Within rVV10, MnAl2O4 spinel is found to have an enthalpy of formation of -2.73 eV per atom. As measured, MnAl2O4 (Fd-3m) has a formation enthalpy of -2100 kJ/mol (298 K, thermochemical tables).
Within r2SCAN+D4, scheelite-type BaMoO4 is found to have a lattice parameter a of 5.599 Å and a lattice constant c of 12.699 Å. In experiments on it, a = 5.608, c = 12.702 Å (tetragonal, solid-state reaction at 900 C for 15 h, powder XRD).
Within B3LYP, rock-salt TiC is found to have a mean atomic volume of 10.2 A^3/atom. Experiment gives it a volume of 10.13 Å³/atom (diffraction).
elpasolite Cs2AgBiBr6 was studied in rev-vdW-DF2, where its lattice parameter a equals 11.291 Å. In experiments on it, a = 11.278 Å (cubic double perovskite, 300 K, neutron powder diffraction).
MnP-type PtSi was studied in MACE-MPA-0 (a learned potential that was trained on PBE), at its own relaxed structure and not DFT's, where its enthalpy of formation equals -0.69 eV per atom. Measurements on it find a formation enthalpy of -120 kJ/mol (298.15 K).
langbeinite-type Tl2Cd2(SO4)3 was studied in HSEsol, where its lattice parameter a equals 10.371 Å. As measured, it has a = 10.374 Å (diffraction).
Within optB86b-vdW, InPS4 (space group I-4) is found to have a lattice parameter a of 5.640 Å and a lattice constant c of 9.095 Å. In experiments on it, a = 5.6, c = 9.02 Å (structure determination).
kagome-staircase Ni3V2O8 was studied in HSEsol, where its lattice parameter a equals 5.849 Å, its unit-cell parameter b equals 11.270 Å and its lattice constant c equals 8.145 Å. Experimentally, Ni3V2O8 (Cmce) has a = 5.936, b = 11.42, c = 8.24 Å (on the paper's own axes).
pyrochlore Nd2Zr2O7 was studied in HSEsol, where its lattice parameter a equals 10.607 Å. As measured, it has a = 10.648 Å (pyrochlore).
Within BLYP, Sc5Ge3 (space group No. 193) is found to have an enthalpy of formation of -0.78 eV per atom.
Within rev-vdW-DF2, HgF (space group No. 139) is found to have a lattice parameter a of 3.727 Å and a lattice constant c of 10.964 Å. In experiments on HgF (I4/mmm), a = 3.67, c = 10.9 Å (D3_1 type).
bismuthinite (Bi2S3) (space group No. 62) was studied in HSE06, where its low-frequency dielectric constant equals 59.1. When it is measured, the static permittivity is 100 (single crystal).
Within HSE06+D3, alpha-SeO2 is found to have an enthalpy of formation of -0.66 eV per atom. Measurements on it find a formation enthalpy of -225.1 kJ/mol (tetragonal, 298 K).
Within rVV10, Na2SiO3 (space group No. 36) is found to have an enthalpy of formation of -2.47 eV per atom. Experiment gives it a formation enthalpy of -363 kcal/mol, or -2.62 eV/atom (298 K).
rutile-type NiF2 was studied in r2SCAN+U, where its lattice parameter a equals 4.663 Å and its lattice constant c equals 3.072 Å. In experiments on it, a = 4.651, c = 3.084 Å (tetragonal).
Within OFR2, HgTe (space group No. 216) is found to have a mean atomic volume of 34.6 A^3/atom. Measurements on it find a volume of 33.70 Å³/atom (diffraction).
Within PBE0, Cd2SiO4 (space group No. 70) is found to have a mean atomic volume of 12.6 A^3/atom.
Within BEEF-vdW, YGa (space group No. 63) is found to have an enthalpy of formation of -0.65 eV per atom. Experiment gives it a formation enthalpy of -140 kJ/mol (powder, high-temperature direct synthesis calorimetry).
Sr4V2O4(Se2O5)(SeO3)4 (space group Fdd2) (on the r2SCAN structure) was studied in CAM-B3LYP, where its calculated bandgap energy equals 7.30 eV. As measured, it has a band gap of 2.66 eV (powder, UV-vis diffuse reflectance).
Within vdW-DF2, Ni3Ti-type ZrPd3 is found to have a mean atomic volume of 17.8 A^3/atom. Measurements on it find a volume of 15.74 Å³/atom (diffraction).
Within HSE06, orthorhombic alpha-CuSCN (with r2SCAN cell and atomic positions) is found to have a calculated minimum direct energy gap of 3.75 eV. Experiment gives CuSCN (rhombohedral beta-CuSCN, R3m) a smallest direct gap of 3.84 eV (film, UV-vis absorption).
AlB2-type MnB2 (space group P6/mmm) was studied in B3LYP, where its lattice parameter a equals 3.027 Å and its lattice constant c equals 3.185 Å. In experiments on it, a = 3.009, c = 3.037 Å (hexagonal).
Within optB88-vdW, ferroelectric LiNbO3 (space group No. 161) is found to have a bulk modulus B_0 of 115 GPa. As measured, it has a bulk modulus of 112 GPa.
Within revTPSS, Rb2CuCl4 (space group No. 64) is found to have a mean atomic volume of 29.0 A^3/atom. Experimentally, it has a volume of 28.70 Å³/atom (diffraction).